DFT results

AgCuS [Cmcm] was studied in r2SCAN meta-GGA, where its maximum phonon wavenumber equals 362 cm^-1, its highest long-wavelength LO phonon frequency ω_LO equals 311 cm^-1, its phonon band center equals 153 cm^-1, its T_D derived from the average phonon frequency equals 293 K, its largest phonon DOS gap equals 67 cm^-1 and its vibrational energy at 0 K equals 28.4 meV atom⁻¹. rhombohedral Bi2Se3 [R-3m] was studied in r2SCAN+rVV10, where its maximum phonon wavenumber equals 183 cm^-1, its phonon band center equals 103 cm^-1, its T_D derived from the average phonon frequency equals 198 K, its largest phonon DOS gap equals 0 cm^-1, its vibrational energy at 0 K equals 19.2 meV atom⁻¹ and its gravimetric heat capacity at constant volume (298 K) equals 0.186 J/g·K. In the lab, it shows a Debye temperature of 182 K (0 K). Within r2SCAN meta-GGA, monoclinic CaSi2O5 is found to have a maximum phonon wavenumber of 1073 cm^-1, a highest long-wavelength LO phonon frequency ω_LO of 1052 cm^-1, a phonon band center of 503 cm^-1, a T_D derived from the average phonon frequency of 965 K, a largest phonon DOS gap of 0 cm^-1 and a vibrational energy at 0 K of 93.6 meV atom⁻¹. CuCoPtS4 [Imma] was studied in r2SCAN meta-GGA, where its maximum phonon wavenumber equals 410 cm^-1, its phonon band center equals 257 cm^-1, its T_D derived from the average phonon frequency equals 493 K, its largest phonon DOS gap equals 0 cm^-1, its vibrational energy at 0 K equals 47.8 meV atom⁻¹ and its gravimetric heat capacity at constant volume (298 K) equals 0.340 J/g·K. Within r2SCAN meta-GGA, A15 Mo3Ge [Pm-3n] is found to have a maximum phonon wavenumber of 306 cm^-1, a phonon band center of 196 cm^-1, a T_D derived from the average phonon frequency of 376 K, a largest phonon DOS gap of 0 cm^-1, a vibrational energy at 0 K of 36.5 meV atom⁻¹ and a gravimetric heat capacity at constant volume (298 K) of 0.256 J/g·K. Measurements on it find a Debye temperature of 510 K (polycrystal, calorimetric, low-temperature specific heat). Within r2SCAN+rVV10, CdGaSbTe [R3m] is found to have a maximum phonon wavenumber of 219 cm^-1, a highest long-wavelength LO phonon frequency ω_LO of 219 cm^-1, a phonon band center of 123 cm^-1, a T_D derived from the average phonon frequency of 236 K, a largest phonon DOS gap of 7 cm^-1 and a vibrational energy at 0 K of 22.8 meV atom⁻¹. Within r2SCAN+U, Ca2W3O8 [Cm] is found to have a maximum phonon wavenumber of 777 cm^-1, a highest long-wavelength LO phonon frequency ω_LO of 777 cm^-1, a phonon band center of 371 cm^-1, a T_D derived from the average phonon frequency of 712 K, a largest phonon DOS gap of 0 cm^-1 and a vibrational energy at 0 K of 69.1 meV atom⁻¹. Within r2SCAN meta-GGA, NZP-type CaZr4(PO4)6 is found to have a maximum phonon wavenumber of 1252 cm^-1, a highest long-wavelength LO phonon frequency ω_LO of 1252 cm^-1, a phonon band center of 487 cm^-1, a T_D derived from the average phonon frequency of 934 K, a largest phonon DOS gap of 303 cm^-1 and a vibrational energy at 0 K of 90.5 meV atom⁻¹.